| Compound | Symmetry | System | Method | Remark | Formation energy per atom [eV/atom] | measured |
|---|---|---|---|---|---|---|
| CsCl-type LuIr | - | - | r²SCAN+rVV10, corrected for spin-orbit coupling | - | -1.0 | formation enthalpy -171 kJ/mol, or -0.886 eV/atom (298 K, high temperature calorimetry) |
| MnIrSn | F-43m | - | BEEF-vdW, with its ensemble's spread | - | -0.2 | - |
| P-phase NaNbO3 | Pbcm | - | PBE+D3 | - | -2.5 | formation enthalpy -1315.9 kJ/mol (298 K) |
| cotunnite-type lead bromide | - | - | PET-OMat (a learned potential that was trained on PBE), at its own relaxed structure and not DFT's | in space group Cmce | -0.9 | formation enthalpy -278.7 kJ/mol (standard enthalpy quoted from a thermochemical table) |
| Ba$_{2}$GdInTe$_{5}$ | Cmc2$_{1}$ | - | HSE06+D3 | - | -1.5 | - |
| InPS$_{4}$ | I-4 | - | r²SCAN+D4 | - | -0.5 | - |
| anti-La2O3-type Mg$_{3}$Sb$_{2}$ | - | - | revPBE | - | -0.4 | formation enthalpy -71.74 kcal/mol (α, 298 K) |
| NdB4 | P4/mbm | - | HSE06+D3 | - | -0.7 | formation enthalpy -266 kJ/mol (give or take 0.016, at 298 K) |
| C14 ScFe$_{2}$ | - | - | PBEsol | - | -0.3 | - |
| thorium dioxide | Fm-3m | - | B3LYP | - | -4.3 | formation enthalpy -1227 kJ/mol (298.15 K, quoted from Huber et al.) |
| pyrite-type zinc disulfide | - | - | optB86b-vdW | - | -0.5 | - |
| Ba$_{3}$Er$_{2}$P$_{4}$S$_{16}$ | Pbcn | - | PBE | - | -1.2 | - |
| β-gallium(III) selenide | Cc | - | r²SCAN0 | - | -0.8 | Ga2Se3 (phase not stated): formation enthalpy -406 kJ/mol (298 K, emf cell) |
| alpha-calcium tetraborate | - | - | PBE+D3 | - | -2.6 | formation enthalpy -3488 kJ/mol (298 K) |
| Ru2TiSi | Fm-3m | - | HSE06+D3 | - | -1.3 | - |
| tetragonal thallium indium diselenide | - | - | PBEsol | - | -0.5 | - |
| NaInTe$_{2}$ | I4/mcm | - | SCAN | - | -0.7 | - |
| YAg$_{2}$ | I4/mmm | - | PET-OMATPES (a learned potential that was trained on r²SCAN), at its own relaxed structure and not DFT's | - | -0.3 | formation enthalpy -79.8 kJ/mol (high-temperature direct synthesis calorimetry) |
| PdPb$_{2}$ | I4/mcm | - | vdW-DF2 | - | -0.2 | - |
| γ-CuI | F-43m | - | PBE | - | -0.1 | formation enthalpy -0.351 eV/atom (marshite, 298 K) |
| RbAg$_{2}$SbS$_{4}$ | P3$_{2}$21 | - | HSEsol | - | -0.5 | - |
| Cs$_{2}$KMnF$_{6}$ | Fm-3m | - | vdW-DF-cx | - | -2.8 | - |
| stibnite antimony trisulfide | - | based on the r²SCAN-rVV10 crystal structure | RPA | - | -0.3 | formation enthalpy -141.8 kJ/mol (298 K) |
| CaC2-type lutetium dicarbide | - | - | r²SCAN | - | -0.3 | formation enthalpy -117 kJ/mol (298 K) |